DFT results

[PBEsol] NbMoCN in R3m, rhombohedral, at a pressure of 5 GPa: cell volume per atom = 10.4 Å3/atom
[HSE06] Pt in Fm-3m, +1% uniaxial strain along [111]: N(E) within ~0.2 eV of EF = 1.400 states/eV per atom, mean carrier speed at the Fermi energy = 5.090 10⁵ m/s
[PBEsol on HSE06 bands + SOC] Cd2SeTe in R3m, +2% uniaxial strain along [0001]: spherically averaged electron mobility μn (300 K) = 955.8 cm²/(V s), μn (∥ stress, 300 K) = 991.0 cm²/(V s), average electron mobility perpendicular to the stress at 300 K = 938.2 cm²/(V s), hole mobility at 300 K averaged over x, y and z = 117.0 cm²/(V s), longitudinal hole mobility μh (along the stress, T = 300 K) = 24.08 cm²/(V s), mean transverse hole mobility μh (⊥ loading axis, T = 300 K) = 163.4 cm²/(V s)
[PBEsol] half-Heusler TaIrSn: lowest ω_opt(Γ) (< 0 if imaginary) = 160.9 cm^-1, average high-frequency dielectric constant = 18.53, directionally averaged long-wavelength refractive index = 4.304, signed birefringence (nε − nω) = 0.000
[r2SCAN] MoVN in P3m1, trigonal: formation energy from the elements = -0.59 eV/atom
[optB88-vdW] In4GaAs3Sb2 in R3m, rhombohedral: compression modulus = 43 GPa
[r2SCAN] Cu2Sb-type MnAlGe, +1% strain applied along the [001] axis: unit-cell edge length a = 3.849 Å, unit-cell parameter c = 6.037 Å, mass per unit volume = 5.739 g/cm³, mean NN distance = 2.536 Å, shortest Mn–neighbor distance in the first coordination shell = 2.570 Å, longest Mn bond length in the first coordination shell = 2.722 Å; vs observed: unstrained MnAlGe (Cu2Sb type, P4/nmm): a = 3.914, c = 5.933 Å; unstrained MnAlGe (tetragonal, P4/nmm): density = 5.65 g/cm³
[CHGNet 0.3.0 (machine-learned potential)] baddeleyite-type TiO2 in P21/c, monoclinic: cell volume per atom = 10.2 Å3/atom; vs observed: volume = 8.68 Å³/atom (diffraction)
[SevenNet-l3i5 (machine-learned potential)] ZrRuPtZn in Pmmm, orthorhombic: cell volume per atom = 16.2 Å3/atom
[PBEsol] Cs2AuAs in Cmcm, orthorhombic: lowest ω_opt(Γ) (< 0 if imaginary) = 32.79 cm^-1
[MACE-MPA-0 (machine-learned potential)] Ni2Al2Ge in P-3m1, trigonal (remark: without LO-TO splitting): maximum zone-center phonon frequency (no LO-TO splitting) = 340 cm^-1
[SevenNet-l3i5 (machine-learned potential)] Y6Ge3Se2S in C2/m, monoclinic, -0.75% equibiaxial strain in (001): cell volume per atom = 24.8 Å3/atom
[HSE06] HgGa4P4Se in R3m, rhombohedral, -0.75% equibiaxial strain in (0001): lowest ω_opt(Γ) (< 0 if imaginary) = 27.38 cm^-1
[LDA] Ti3NbC2N2 in Pmm2, orthorhombic (remark: doubtful: it includes the strain energy of another functional's geometry): formation energy from the elements = -1.08 eV/atom
[PBEsol] Ru3As7P5 in P1 (remark: doubtful): average high-frequency dielectric constant = 20.80, directionally averaged long-wavelength refractive index = 4.561
[r2SCAN] HfZrO4 in Pmn21, orthorhombic: formation energy from the elements = -3.67 eV/atom